DFT results

Calculations on Lu10CuAu (space group I4/mmm) (+1.2% uniaxial strain along [001]) with PBEsol yield a volume of 25.2 Å³/atom.
With LDA, we obtain for WCr$_2$ (space group Fd$\bar{3}$m, no. 227) a volume of 12.4 Å³/atom.
Calculations on hexagonal WSi2 (space group P6222) (-1% uniaxial strain along [1-100]) with r2SCAN+rVV10+SOC yield a volume of 13.2 Å³/atom. In experiments on unstrained WSi2 (I4/mmm), the volume is 13.48 Å³/atom (diffraction).
Calculations on Ge$_5$Si$_2$C (space group P3m1, no. 156) (-1.5% axial strain in the [11$\bar{2}$0] direction) with r2SCAN yield a volume of 19.1 Å³/atom.
Calculations on MgCoSb (space group F$\bar{4}$3m, no. 216) with HSE06 yield a volume of 17.8 Å³/atom.
With SevenNet-l3i5 (machine-learned potential), we obtain for FeIr$_2$Rh (space group I$\bar{4}$m2, no. 119) (under 4 GPa) a volume of 13.5 Å³/atom.
With r2SCAN, we obtain for cadmium cyanamide (space group R$\bar{3}$m, no. 166) ((11$\bar{2}$0) in-plane biaxial strain of +3%) a volume of 13.7 Å³/atom. When unstrained CdCN2 (R-3m) is measured, the volume is 13.10 Å³/atom (diffraction).
With LAK, we obtain for Sc$_2$AsO (space group R$\bar{3}$m, no. 166) a volume of 15.9 Å³/atom.
With PBEsol, we obtain for TlInCl$_3$ (space group R3, no. 146) a volume of 31.1 Å³/atom.
Calculations on CuAl$_7$ (space group Cmmm, no. 65) with PET-MAD-S 1.6 (machine-learned potential) yield a volume of 15.2 Å³/atom.
Calculations on Pt$_5$Li (space group C2/m, no. 12) with PBEsol yield a volume of 14.5 Å³/atom.
Calculations on ordered Si$_{0.5}$Ge$_{0.5}$ (space group P6$_3$mc, no. 186) with PBEsol yield a volume of 21.2 Å³/atom.
Calculations on AgCu3 (space group Pmmm) with PBEsol yield a volume of 12.7 Å³/atom.
Calculations on HgZn$_3$SeTe$_3$ (space group Amm2, no. 38) with r2SCAN yield a volume of 28.7 Å³/atom.
Calculations on La$_2$Zr$_2$O$_5$Te$_2$ (space group I4/mmm, no. 139) (under 6 GPa) with PET-MAD-S 1.6 (machine-learned potential) yield a volume of 19.3 Å³/atom.
Calculations on Ti$_4$CoPd (space group Cmmm, no. 65) with PET-OMat-S (machine-learned potential) yield a volume of 15.2 Å³/atom.